| Compound | Symmetry | System | measured | Functional | Remark | Result |
|---|---|---|---|---|---|---|
| tetragonal lanthanum aluminate | I4/mcm, no. 140 | uniaxial [001] strain of -3% | - | PET-MAD-S 1.6 (machine-learned potential) | - | strain energy 8.551 meV per atom; tension-positive uniaxial stress -8.859 GPa |
| orthorhombic tungsten molybdenum sulfide (WMo3S8) | Pmm2, no. 25 | (010) biaxial strain, ε = +1% | - | r²SCAN+rVV10 | - | distance from Mo to its farthest first-shell neighbor 2.420 Å; strain perpendicular to the (010) plane -0.412 % |
| hexagonal AlB3N4 | P-6m2, no. 187 | 6 GPa | - | PBE+D3(BJ) | - | cell length a 2.689 Å; unit-cell parameter c 11.60 Å; theoretical density 2.639 g/cm^3; ⟨d_NN⟩ 1.553 Å; smallest first-neighbour distance of nitrogen 1.553 Å; distance from N to its farthest first-shell neighbor 1.553 Å |
| tetragonal tantalum niobium nitride (TaNbN2) | P4/mmm, no. 123 | - | - | PBE | - | θ_D from elastic constants 488.6 K |
| trigonal Ba3O2Se | P-3m1, no. 164 | - | - | PBEsol | - | conduction-band effective mass 0.44 m_0 |
| monoclinic zirconium titanium nitride (Zr2Ti3N5) | C2/m, no. 12 | under uniaxial strain of +2.4% in the [001] direction, other dimensions fixed | - | SevenNet-l3i5 (machine-learned potential) | - | strain energy 7.341 meV per atom; tension-positive uniaxial stress 8.999 GPa |
| trigonal niobium titanium sulfide (NbTiS4) | P-3m1, no. 164 | - | - | PBE+D3(BJ) | - | density of states N(E) averaged over approximately E_F ± 0.2 eV 0.406 states/eV per atom |
| rhombohedral platinum cobalt iridium silicide (Pt2CoIrSi8) | R3m, no. 160 | - | - | PBEsol | - | ΔH_f -0.55 eV/atom |
| spinel Sn3N4 | Fd-3m | - | - | r2SCAN | doubtful | relative total energy (P31c phase taken as zero) -134.8 meV per atom |
| Li5Cl4Br | I4/mmm | at 16 GPa | - | PW91 | - | hole effective mass (harmonic mean over directions) 0.752 m_0 |
| titanium nitride | - | uniaxial [111] strain of +0.5% | - | PBE | - | lowest q = 0 optical phonon frequency ν_opt (minus sign if imaginary) 501.2 cm^-1 |
| hexagonal zirconium niobium nitride (ZrNbN2) | P-6m2, no. 187 | +1% (0001) biaxial strain, out-of-plane dimension fixed | - | optB88-vdW | - | density of states N(E) averaged over approximately E_F ± 0.2 eV 0.418 states/eV per atom; mean Fermi velocity ⟨v_F⟩ 3.988 10⁵ m/s; strain energy 4.878 meV per atom; average in-plane stress (σ_xx + σ_yy)/2 (tensile > 0) 6.472 GPa |
| rhombohedral cadmium zinc telluride (CdZnTe2) | R3m, no. 160 | - | - | PBE+D4 | - | theoretical electronic band gap 0.77 eV |
| L12 Pt3Zn | Pm-3m | - | - | PBEsol | - | ΔH_f -0.32 eV/atom |
| tetragonal lanthanum yttrium aluminum oxide (La2YAlO6) | P4/mmm, no. 123 | - | - | SevenNet-0 (machine-learned potential) | - | lowest q = 0 optical phonon frequency ν_opt (minus sign if imaginary) -279.6 cm^-1 |
| EuNiPdAl9 | P-6m2 | - | - | PBEsol | - | theoretical density 4.360 g/cm^3; ⟨d_NN⟩ 2.534 Å; cell length a 7.979 Å; unit-cell parameter c 3.868 Å; Ni-site bond length averaged over the 3 nearest neighbours 2.244 Å |
| ScInGaN3 | P-3m1 | - | - | PBE | - | bulk modulus B 185 GPa |
| MgZnHf2O6 | R3 | -2.4% biaxial strain in the (0001) plane | - | r2SCAN | - | conduction-band effective mass 1.58 m_0 |
| orthorhombic intermetallic FeCo5Pt6 | Cmmm, no. 65 | - | - | PBE | - | density of states N(E) averaged over approximately E_F ± 0.4 eV 1.134 states/eV per atom; near-E_F spin polarization -58.00 %; largest atomic spin magnetic moment 2.980 μ_B |
| shandite-type Co3Sn2S2 | - | (0001) biaxial strain, ε = +1% | unstrained Co3Sn2S2 (rhombohedral shandite, R-3m): ordered moment = 0.28 μB (single crystal, for Co, 8 K, elastic neutron scattering) | TASK | - | largest atomic spin magnetic moment 1.304 μ_B |
| cubic strontium calcium hafnium oxide (SrCaHf2O6) | Fm-3m, no. 225 | lattice parameters set to SrCaTi2O6 values | - | PBE | doubtful | hole effective mass (harmonic mean over directions) 1.141 m_0 |
| hexagonal tantalum nitride | P-62m, no. 189 | (10-10) biaxial strain, ε = +0.75% | unstrained TaN (ε, hexagonal, P-62m): band gap = 0 eV (a metal, no gap) | r2SCAN | - | theoretical electronic band gap 0.00 eV |
| bismuthinite (bismuth sulfide) | Pnma, no. 62 | (001) biaxial strain, ε = -1.2% | Bi2S3 (Pnma): a = 11.322 Å (powder X-ray diffraction, on the paper's own axes); unstrained Bi2S3 (orthorhombic, Pnma): density = 6.78 g/cm³ (298 K) | r²SCAN+D3(BJ) | - | cell length a 11.21 Å; unit cell dimension b 3.934 Å; unit-cell parameter c 11.16 Å; theoretical density 6.933 g/cm^3; ⟨d_NN⟩ 2.652 Å; smallest first-neighbour distance of sulfur 2.609 Å |
| cubic iron aluminum carbide (Fe3AlC) | Pm-3m, no. 221 | lattice parameters set to Ti3AlC values | - | LDA | - | density of states N(E) averaged over approximately E_F ± 0.2 eV 1.098 states/eV per atom; near-E_F spin polarization -56.22 %; largest atomic spin magnetic moment 2.023 μ_B |